First-principles data

* Ag1 Au1 Ba1 F6 (C2): vdW-DF3-opt1 V/N 16.8 Å^3/atom
* Al6 Cu1 Ir1 Ti1 (P4mm): PET-OMat-S (machine-learned potential) V/N 17.7 Å^3/atom
* C1 Si1 Ta2 (P6₃/mmc): OFR2 V/N 13.7 Å^3/atom
* AlIn2As3 (P6322): rSCAN V/N 21.7 Å^3/atom
* ordered BaSe₁.₅S₀.₅ (P1): mBEEF V/N 33.6 Å^3/atom
* ReB3 (R-3m): r2SCAN V/N 9.1 Å^3/atom
* C1 La2 N2 O2 (P3̄m1): PBEsol V/N 16.2 Å^3/atom
* Rh3 Sr2 Zn1 (R3̄m): HSE06 V/N 19.1 Å^3/atom
* Au3 Y2 Zn1 (R3̄m): N12 V/N 20.1 Å^3/atom
* As3 Ba4 I3 Ra2 (P1̄): HSE06 V/N 43.5 Å^3/atom
* Pb3 Si3 Sn2 (Cmm2), (001) biaxial strain, ε = +0.5%: r2SCAN V/N 31.1 Å^3/atom
* rutile tin dioxide (P4₂/mnm), -0.8% strain applied along the [110] axis: AM05 V/N 12.2 Å^3/atom [experimental value: unstrained SnO2 (P42/mnm): volume 11.91 Å³/atom (diffraction)]
* ordered Si₀.₅Ge₀.₂₅Sn₀.₂₅ (R3m), (0001) biaxial strain, ε = +1.6%: PET-MAD-S 1.6 (machine-learned potential) V/N 24.7 Å^3/atom
* zirconium disulfide (ZrS₂) (R3̄m), pressurized to 0.5 GPa: vdW-DF-C09 V/N 22.0 Å^3/atom
* Bi4 O4 S1 Te1 (Cmmm): r2SCAN+rVV10 V/N 18.9 Å^3/atom
* gallium nitride (GaN) (R3m), pressurized to 2.5 GPa: Tersoff (force field) V/N 11.2 Å^3/atom [experimental value: GaN (P63mc) at ambient pressure: volume 11.52 Å³/atom (diffraction)]